HSE06 hybrid DFT predicts that rutile-type SiO2 has a calculated minimum vertical band gap of 7.771 eV and an E − E(Pa-3) of -402.6 meV atom⁻¹. When it is measured, the optical gap is 8.75 eV (single crystal, 290 K, optical absorption threshold).
DD-r²SCANH predicts that Mg1 O7 Si2 Zr1 in C2 has a calculated minimum vertical band gap of 7.960 eV.